Calculated properties

AM05 run on Pb5Sn3Rh4 [P-43m], +1.2% uniaxial deformation along [110] finished: volume per atom = 22.6 Å³ per atom
HISS run on GeH3Cl [Cmc21], at 1.5 GPa finished: calculated electronic band gap = 6.64 eV
HSE06 run on Ir2SrO6 [P-31m] finished: total magnetic moment per atom = 0.44 Bohr magnetons per atom
PBEsol run on ZrSi2-type HfGe2, under biaxial strain of -1.5% in the (010) plane (remark: without LO-TO splitting) finished: highest Γ-point phonon frequency = 255 cm⁻¹
HISS run on VMoB4 [Immm] finished: volume per atom = 8.0 Å³ per atom
HISS run on In2ZnSe4 [P-42m], under biaxial strain of +2% in the (001) plane finished: calculated electronic band gap = 2.17 eV [expt.: unstrained In2ZnSe4 (defect chalcopyrite, I-4): band gap 1.82 eV (photoelectric)]
PBEsol run on hcp Ag [P63/mmc], +6.75% shear strain between [0001] and [11-20] finished: near-Fermi-level density of states (DOS, window half-width ≈ 0.2 eV) = 0.282 states/eV per atom, mean magnitude of the group velocity on the Fermi surface = 13.03 10⁵ m/s, energy relative to the unstrained structure = 5.910 meV/atom, stress in shear = 1.770 GPa
PET-OMat-S (machine-learned potential) run on Pt3Mg2Ca [P4/mmm], cell parameters taken from CaMg2Au3 (remark: without LO-TO splitting) finished: highest Γ-point phonon frequency = 238 cm⁻¹
PET-OMat-S (machine-learned potential) run on C49 ZrSi2, +3% uniaxial deformation along [100], cell otherwise fixed finished: minimum optical phonon frequency ω_min at the Γ point (imaginary modes negative) = 132.8 cm⁻¹
PBEsol run on trigonal NbLiO3, +2% (0001) biaxial strain, out-of-plane dimension fixed finished: minimum optical phonon frequency ω_min at the Γ point (imaginary modes negative) = 138.0 cm⁻¹, ε∞ (isotropic average) = 5.354, polarization-averaged long-wavelength refractive index = 2.314, optical birefringence (extraordinary minus ordinary) = -0.069 [expt.: unstrained NbLiO3 (R3c): electronic permittivity 4.5 (single crystal, at 1060 nm, square of refractive index at 1.06 um), refractive index 2.23, size of the birefringence 0.09 (single crystal, at 589 nm)]
HSE06+D3(BJ) run on N2S3O [Cc], P = 8 GPa finished: calculated electronic band gap = 2.70 eV
HSE06+D3 run on Hf2S4Br3Cl [P1] finished: volume per atom = 26.0 Å³ per atom
PET-OMAD-S (machine-learned potential) run on Mg2SrP2 [P-3m1] finished: isotropic shear modulus μ (Hill approximation) = 40.00 GPa, polycrystalline Young's modulus (Hill) = 96.18 GPa, elastic tensor component C11 = 107.9 GPa, elastic tensor component C12 = 34.42 GPa, elastic tensor component C13 = 28.61 GPa, elastic tensor component C33 = 88.50 GPa
PBEsol run on BeSn2ZnTe4 [C2/m] finished: near-Fermi-level density of states (DOS, window half-width ≈ 0.2 eV) = 0.294 states/eV per atom
PET-OMat-S+D3(BJ) (machine-learned potential) run on Bi4SOSe2Cl4 [Cm], +3% uniaxial deformation along [001] (remark: doubtful: it relaxed to a cell whose proportions differ from the given one's by over 8%) finished: volume per atom = 26.8 Å³ per atom
PBEsol run on La2PtAu [P4/mmm] finished: B0 = 85 GPa
PET-OMAD-S (machine-learned potential) run on ZrGe2 [Fddd] finished: volume per atom = 17.6 Å³ per atom [expt.: ZrGe2 (Cmcm): volume 17.78 Å³/atom (diffraction)]
HSE12s run on TiIn3 [I4/mmm] finished: near-Fermi-level density of states (DOS, window half-width ≈ 0.2 eV) = 0.377 states/eV per atom, mean magnitude of the group velocity on the Fermi surface = 6.175 10⁵ m/s, isotropic shear modulus μ (Hill approximation) = 44.99 GPa, polycrystalline Young's modulus (Hill) = 114.6 GPa, elastic tensor component C11 = 138.0 GPa, elastic tensor component C12 = 81.19 GPa
LDA run on In2Cu2Pt2TiZr [P-4m2] finished: near-Fermi-level density of states (DOS, window half-width ≈ 0.2 eV) = 0.427 states/eV per atom
WC run on NbV2B6 [P6/mmm] finished: volume per atom = 8.3 Å³ per atom
SOGGA11-X run on 1T-HfS2 [P-3m1], -4.5% uniaxial strain along [11-20], other dimensions held finished: calculated minimum direct band gap = 4.142 eV
r2SCAN run on MoV [P4/nmm] finished: ρab (phonon-limited, 300 K) = 6.852 μΩ cm, phonon resistivity ρph parallel to c at T = 300 K = 7.440 μΩ cm, electron-phonon coupling constant λ = 0.336, conduction-electron mean free path at 300 K = 9.772 nm
HSE06 run on Cs2CaMgAs2 [P-4m2] finished: calculated electronic band gap = 1.86 eV
PET-OMat-S (machine-learned potential) run on Bi2MgCaRb2 [P-4m2] finished: minimum optical phonon frequency ω_min at the Γ point (imaginary modes negative) = 50.58 cm⁻¹